Simulation summary

D03 Fe3Ga (Fm-3m) by WC → calculated band gap 0.00 eV
LaSc3As2P2 (Cmm2), 2/2 SL by HSE06 → calculated band gap 0.00 eV
RbKCu2C4 (P-4m2), 1/1 SL by PBE0-1/3 → calculated band gap 4.60 eV
Ti2Fe2Ir2AlGa (P-4m2), 1/1 SL by HSE06 → calculated band gap 1.53 eV
Sc3BiSbTe (P2/m), 1 + 1 superlattice by HSE06 → calculated band gap 0.00 eV
Mg2CrMoN4 (P-3m1), 2/2 SL by LDA → calculated band gap 0.00 eV
Cs4Cd4P2BiSb (P4mm), 2 + 2 superlattice by HSE06 (remark: doubtful: differences from other cells or methods may come from unequal k-meshes, smearings or other settings) → calculated band gap 0.37 eV
KAu2As (I-42d) by HSE06 (remark: doubtful) → calculated band gap 1.22 eV
Cs2PtH2 (I4/mmm) by PBEsol → calculated band gap 1.46 eV
RbCuC2 (P4/mmm) by AM05 → calculated band gap 1.80 eV
MgSnN2 (Cm) by DSH → calculated band gap 1.97 eV; vs observed: MgSnN2 (alloy, Fm-3m): band gap = 2.3 eV
Si2SnGe (P-4m2), 1/1 SL by rMGGAC (remark: doubtful: the run may have ended in a false, metastable or unconverged electronic or spin state) → calculated band gap 0.98 eV
NiPtAuZn (P4/mmm), 1/1 SL by r2SCAN → calculated band gap 0.00 eV
Cs2NiRhS4 (P2/m), 3/3 SL by HSE06 → calculated band gap 0.00 eV
Re2S2TeSe (P-4m2), 2/2 SL by r2SCAN → calculated band gap 0.26 eV
MgCo2Zn3SnSi (P3m1), 1 + 1 superlattice by r2SCAN → calculated band gap 0.00 eV
Zr2CoNiGe2 (Pmc21), 1 + 1 superlattice by HSE06 → calculated band gap 0.00 eV
Fe3Ir (P6_3/mmc) by LDA → calculated band gap 0.00 eV
Pt2Al (I4/mmm) by HSE06 → calculated band gap 0.00 eV
Zr3Cu2In (P4/mmm) by PBEsol → calculated band gap 0.00 eV
Ba3GeO (Pm-3m) by PBEsol → calculated band gap 0.00 eV; vs observed: Ba3GeO (orthorhombic inverse perovskite, Pnma): band gap = 0.58 eV (ceramic, 300 K, diffuse reflectance)
CsLaS2 (R-3m) by B1WC → calculated band gap 3.35 eV
LiAu2 (Fd-3m) by LDA → calculated band gap 0.00 eV
MoCo4Pt (F-43m) by PBEsol+DMFT → calculated band gap 0.00 eV